{"compound": "Ni2AuSn", "space_group": "Cmcm, No. 63", "system": "(001) surface plane, film 4.3 angstroms in thickness", "method": "MACE-MPA-0 (machine-learned potential)", "surface energy γ [J/m^2]": 0.95}
{"compound": "Hf2CSi", "space_group": "Pmn21, No. 31", "method": "GGA-PBEsol", "lattice parameter a [Å]": 3.198, "cell length b [Å]": 7.077, "unit cell dimension c [Å]": 5.453, "mass density [g/cc]": 10.69, "average distance from each atom to its closest neighbor [Å]": 2.348, "minimum interatomic distance [Å]": 2.208}
{"compound": "ScBiO3", "space_group": "R3c, No. 161", "method": "GGA-PBEsol", "lattice parameter a [Å]": 5.718, "unit cell dimension c [Å]": 14.31}
{"compound": "VNbC2", "space_group": "P-6m2, No. 187", "system": "neutral Nb-on-vanadium antisite defect (Nb_{V}), 36-atom host supercell", "method": "GGA-PBEsol", "average outward breathing displacement of the defect's nearest neighbours [Å]": 0.067, "maximum host-atom displacement [Å]": 0.077}
{"compound": "CrVO4-III", "system": "Mo dopant on a vanadium site (Mo_{V}), 16.7% Mo doping", "method": "GGA-PBE", "lattice parameter a [Å]": 5.619, "cell length b [Å]": 8.397, "unit cell dimension c [Å]": 6.121, "avg. dopant–NN distance (4 neighbors) [Å]": 1.798, "atomic volume change ΔΩ/Ω0 [%]": 1.404}
{"compound": "TiCl4", "space_group": "C2/c", "method": "PBE+D3(BJ)", "average electron effective mass [m₀]": 4.85}
{"compound": "Al4PAs2Sb", "space_group": "R3m, No. 160", "system": "(11-20) surface plane, film 4.1 angstroms in thickness", "method": "r²SCAN", "conduction band minimum below the vacuum level [eV]": 3.68}
{"compound": "ordered Mg0.5Zn0.5O", "space_group": "P3m1, No. 156", "system": "biaxially strained by -4.5% in the (0001) plane", "expt.": "Mg0.5Zn0.5O (alloy, P63mc): band gap 4.5 eV (film)", "method": "PBE+D3", "computed max. energy gap near EF [eV]": 1.913, "computed HOMO-LUMO energy gap ΔEHL [eV]": 1.913}
{"compound": "W2Mo", "space_group": "Fmmm, No. 69", "system": "(001) surface plane, film 20.0 angstroms in thickness", "method": "LDA", "surface energy γ [J/m^2]": 3.75}
{"compound": "SrZrO3", "space_group": "Pnma", "expt.": "formation enthalpy -1767.3 kJ/mol, or -3.6634 eV/atom (298 K)", "method": "GGA-PBEsol", "ΔEf [eV/atom]": -3.40}
{"compound": "BiSbSeS2", "system": "isolated sheet", "method": "HSE", "remark": "doubtful", "conduction band minimum below the vacuum level [eV]": 4.98}
{"compound": "LiCo3Fe3Si2Ge2", "space_group": "R3m, No. 160", "method": "GGA-PBE", "mass density [g/cc]": 6.894, "average distance from each atom to its closest neighbor [Å]": 2.383, "lattice parameter a [Å]": 4.947, "unit cell dimension c [Å]": 18.84, "mean interatomic distance between germanium and its 6 nearest neighbouring atoms [Å]": 2.450, "mean interatomic distance between silicon and its 6 nearest neighbouring atoms [Å]": 2.408}
{"compound": "ordered Ga0.4Al0.6As", "space_group": "I-4m2, No. 119", "system": "(100) surface plane, film 6.1 angstroms in thickness", "method": "GGA-PBE", "average distance from each atom to its closest neighbor [Å]": 2.471, "slab thickness between the outermost nuclei [Å]": 4.555, "minimum interatomic distance [Å]": 2.450}
{"compound": "fluorite-type AuIn2", "system": "(111) surface plane, film 3.8 angstroms in thickness", "method": "GGA-PBE", "remark": "doubtful", "electronic DOS in a window of about ±0.2 eV centered on the Fermi energy [states/eV per atom]": 0.423}
{"compound": "GaAlN2", "system": "(100) film, about 10 Å thick ({11-20} on the underlying hexagonal axes), with Sb for the outermost Al", "method": "PBE+D3", "E_vac − E_VBM [eV]": 5.13}
{"compound": "In2NAs", "space_group": "P3m1", "method": "PET-MAD-S 1.6 (machine-learned potential)", "V/N [A^3/atom]": 21.4}
{"compound": "Al2O3", "space_group": "P3121, No. 152", "system": "(0001) surface plane, film 5.5 angstroms in thickness", "expt.": "Al2O3 (phase not stated): electron affinity 1.92 eV", "method": "HSE06@PBE", "conduction band minimum below the vacuum level [eV]": 2.99}
{"compound": "BaSnS2", "space_group": "P21/c, No. 14", "system": "(010) surface plane, film 12.5 angstroms in thickness", "method": "r²SCAN", "surface energy γ [J/m^2]": 0.25}
{"compound": "β-Ge3N4", "space_group": "P63/m", "system": "(0001) surface, 7.8 Å film", "method": "GGA-PBE", "average distance from each atom to its closest neighbor [Å]": 1.813, "slab thickness between the outermost nuclei [Å]": 6.905, "minimum interatomic distance [Å]": 1.741}
{"compound": "MgP2TiS6", "space_group": "C2, No. 5", "system": "isolated sheet, 1 ML", "method": "r²SCAN", "remark": "not the ground state; doubtful: it includes the strain energy of another functional's geometry", "energy of cleavage [J/m^2]": 0.00}
{"compound": "AuYS2", "space_group": "P3m1, No. 156", "system": "(11-20) surface plane, film 8.8 angstroms in thickness", "method": "GGA-PBE", "E_vac − E_VBM [eV]": 4.19}
{"compound": "BiGaO3", "space_group": "R3c, No. 161", "system": "(11-20) surface plane, film 11.0 angstroms in thickness", "method": "PBEsol+D3", "remark": "doubtful: it includes the strain energy of another functional's geometry", "surface energy γ [J/m^2]": 1.47}
{"compound": "EuCo2Al9", "space_group": "P6/mmm, No. 191", "system": "neutral N in an interstitial position (N_{i}), 24-atom host supercell", "method": "GGA-PBE", "remark": "doubtful", "electronic DOS in a window of about ±0.4 eV centered on the Fermi energy [states/eV per atom]": 0.504, "spin polarization near the Fermi level [%]": 54.12}
{"compound": "Ge", "space_group": "P63/mmc, No. 194", "expt.": "Ge (Fd-3m): volume 22.64 Å³/atom (298 K, diffraction)", "method": "PET-OMAD-S (machine-learned potential)", "V/N [A^3/atom]": 18.4}
{"compound": "InGaSeTe", "space_group": "P-6m2, No. 187", "system": "neutral Ga-on-In antisite defect (Ga_{In}), 32-atom host supercell", "method": "PBE+D3(BJ)", "average outward breathing displacement of the defect's nearest neighbours [Å]": -0.133, "maximum host-atom displacement [Å]": 0.215}
{"compound": "Ta2NbVN4", "space_group": "Amm2", "method": "r²SCAN", "mixing energy relative to TaNbN2 and TaVN2 in the Amm2 structure [meV atom⁻¹]": 13.73}
{"compound": "PtNiCuAl3", "space_group": "R3m, No. 160", "system": "Zn dopant on an Al site (Zn_{Al}) (next to 3 Al, 3 Cu, 3 Ni and 1 Pt), on 1 of 12 sublattice sites", "method": "r²SCAN", "electronic DOS in a window of about ±0.4 eV centered on the Fermi energy [states/eV per atom]": 0.486}
{"compound": "alpha-Zr", "space_group": "P63/mmc", "system": "(0001) surface, 12.9 Å film", "method": "GGA-PBE", "electronic DOS in a window of about ±0.2 eV centered on the Fermi energy [states/eV per atom]": 1.282}
{"compound": "GeSb2Se4", "space_group": "R3m, No. 160", "system": "isolated sheet, 1 ML", "method": "rev-vdW-DF2", "remark": "doubtful", "E_vac − E_VBM [eV]": 5.06}
{"compound": "HfZrTi6O16", "space_group": "Pmmm", "method": "r²SCAN", "V/N [A^3/atom]": 11.0}
{"compound": "SbBr3", "space_group": "C2/m, No. 12", "system": "isolated sheet, 1 ML", "method": "vdW-DF", "computed band gap [eV]": 2.49}
{"compound": "Cs2SnI6 double perovskite", "system": "(111) surface plane, film 20.0 angstroms in thickness", "method": "PBE+D3(BJ)", "conduction band minimum below the vacuum level [eV]": 5.41}